Calculated properties

compound  symmetry  case  measured  functional  remark  ω_max(Γ) [cm^-1]
PbSi4CGe4  Cm  -  -  PET-MAD-S 1.6 (machine-learned potential)  without LO-TO splitting  710
SnCd2ZnO4  P3m1, #156  -  -  PET-OMat-S (machine-learned potential)  without LO-TO splitting  489
chalcopyrite ZnSnAs2  I-42d  -  -  DFT (PBEsol)  without LO-TO splitting  239
tetragonal WSi2  -  biaxial ε∥ = -2.4%, (001) plane  WSi2 (I4/mmm): highest zone-centre phonon = 450 cm⁻¹ (film, Raman scattering)  MACE-MPA-0 (machine-learned potential)  without LO-TO splitting  426
Cd2PI  P3m1, #156  biaxial ε∥ = -1.6%, (0001) plane  -  rev-vdW-DF2  without LO-TO splitting  291
SnCdZn2O4  Pm, #6  -  -  MACE-MPA-0 (machine-learned potential)  without LO-TO splitting  495
Rb3NbO8  I-42m, #121  -  highest zone-centre phonon = 838 cm⁻¹ (powder, Raman)  DFT (PBE)  without LO-TO splitting  882
1T-TiSe2  P-3m1  -  -  vdW-DF-cx  without LO-TO splitting  295
WN  P63mc, #186  biaxial ε∥ = -3.6%, (0001) plane  -  DFT (PBE)  without LO-TO splitting  738
Ge9Si  I-4m2, #119  sheared by +0.75% between the [100] and [001] axes  -  Tersoff (force field)  without LO-TO splitting  432
PdMnSb  F-43m, #216  lattice fixed to that of NiMnSb  -  PET-OMat-S (machine-learned potential)  without LO-TO splitting  251
CdBe5S3Te3  P3m1, #156  -  -  PET-OMAD-S (machine-learned potential)  without LO-TO splitting  607